- magnesium cadmium zinc telluride (Mg2CdZn3Te6) [P3m1, trigonal]: r2SCAN0 computed smallest direct gap 3.054 eV
- Ga7Sb5As2 [R3m, rhombohedral], at 1 gigapascals: PBE0+SOC computed smallest direct gap 0.587 eV
- yttrium indium gallium phosphide (Y2In3Ga3P8) [P3m1, trigonal]: HSE06 computed smallest direct gap 1.282 eV
- Ba2BN2I [R-3m, rhombohedral]: HSE06 computed smallest direct gap 3.998 eV
- rhombohedral perovskite lanthanum aluminum oxide, +2% uniaxial deformation along [11-20]: DD-PBE0 computed smallest direct gap 5.473 eV [expt.: unstrained LaAlO3 (R-3c): band gap 5.6 eV (single crystal, optical measurement)]
- ZB gallium monoarsenide, (110) biaxial strain, ε = +1%: ωB97X computed smallest direct gap 5.237 eV [expt.: unstrained GaAs (cubic, F-43m): band gap 1.42 eV (direct)]
- francium rubidium tantalum oxide (FrRb2TaO4) [I-42m, tetragonal], lattice parameters set to FrK2TaO4 values: HISS computed smallest direct gap 5.827 eV
- Sn2HfGeP4 [Cm, monoclinic]: r2SCAN-L computed smallest direct gap 0.878 eV
- CdGaAsS [R3m, rhombohedral], (0001) biaxial strain, ε = +2%: LDA computed smallest direct gap 0.440 eV
- barium strontium gold phosphide (BaSrAuP) [F-43m, cubic]: r²SCAN computed smallest direct gap 1.181 eV
- Be5Se2Te3 [I-4m2, tetragonal], at 3 gigapascals: sX-LDA computed smallest direct gap 2.167 eV
- TiSi3C4 [P3m1, trigonal]: rSCAN computed smallest direct gap 1.580 eV
- wurtzite-stannite MgCu2SiS4, (010) biaxial strain, ε = -1.2%: HSE06 computed smallest direct gap 3.182 eV [expt.: unstrained MgCu2SiS4 (Pmn21): band gap 3.2 eV (powder, UV/Vis/NIR diffuse reflectance)]
- zirconium iridium arsenide (ZrIrAs) [F-43m, cubic], lattice parameters set to TiIrAs values: r²SCAN computed smallest direct gap 1.632 eV
- sodium tin hydride (Na2SnH6) [Fm-3m, cubic]: HSE06 computed smallest direct gap 1.886 eV
- Pb4HgSTe4 [R3m]: LDA (remark: doubtful: the gap is so narrow that the bands may be crossed or inverted) computed smallest direct gap 0.810 eV